Simulation summary

- TaW (space group Pm-3m): MACE-MPA-0 (machine-learned potential) formation enthalpy -0.11 eV/atom
- TiRu (space group P4/nmm): PBEsol density of states within about 0.2 eV of the Fermi energy 0.839 states/eV per atom, mean magnitude of the group velocity on the Fermi surface 3.280 10⁵ m/s
- Ir₃Pb (space group Pm3̄m): MS2 density of states within about 0.2 eV of the Fermi energy 1.303 states/eV per atom
- Ga₂AlSbAs₂ (space group Cm), +2% (001) biaxial strain: r2SCAN unit-cell parameter a 13.94 angstrom, lattice parameter b 4.206 angstrom, c-axis lattice parameter 5.752 angstrom, ρ 4.775 g/cc, average distance from each atom to its closest neighbor 2.502 angstrom, minimum first-shell distance around Al 2.488 angstrom
- Li₂VBiO₆ (space group R3): PBEsol V/N 11.0 Å³ per atom
- BaHfH₆ (space group R3̄m): PBE unit-cell parameter a 3.604 angstrom, c-axis lattice parameter 19.65 angstrom, ρ 7.253 g/cc, average distance from each atom to its closest neighbor 2.041 angstrom
- ScAlO₃ (space group C2/m), -1.5% (001) biaxial strain: rigid-ion Morse (force field) strain energy 5.541 meV per atom, avg. in-plane stress (+ = tension) -5.866 GPa
- NbV₃O₈ (space group C2/m): PBE (remark: doubtful: the average over energy may be far from the value at the Fermi level itself, and can even change the other way) density of states within about 0.4 eV of the Fermi energy 0.508 states/eV per atom, spin polarization near the Fermi level 89.63 %
- Mn₂SO₄ (space group P2/c), using the Zn₂SO₄ cell parameters: PBEsol (remark: doubtful) density of states within about 0.4 eV of the Fermi energy 0.152 states/eV per atom, spin polarization near the Fermi level -58.61 %
- ScCd₂ (space group P6/mmm), at 3 GPa: WC density of states within about 0.2 eV of the Fermi energy 0.747 states/eV per atom, mean magnitude of the group velocity on the Fermi surface 4.837 10⁵ m/s
- Ba₂AlTaO₆ (space group P4/mmm), using the Sr₂AlTaO₆ cell parameters: PBE (remark: doubtful) hole effective mass m_h* harmonically averaged over directions 1.503 m₀
- HfMoN₂ (space group P6̄m2): PET-OMat-S (machine-learned potential) arithmetic mean of the Voigt and Reuss shear moduli 124.1 GPa, E_Hill 325.3 GPa, C11 436.6 GPa, C12 184.6 GPa, C13 208.0 GPa, C33 507.8 GPa
- scheelite-type LuVO₄: PBEsol V/N 11.2 Å³ per atom; vs measured: LuVO4 (I41/amd): volume 12.80 Å³/atom (298 K, diffraction)
- bcc Ta: r2SCAN incompressibility 203 GPa; vs measured: bulk modulus 193 GPa
- YAl₄BN₆ (space group P3m1): AM05 theoretical band gap 2.09 eV
- RbLaTiO₄ (space group I4mm): PBEsol formation enthalpy -2.97 eV/atom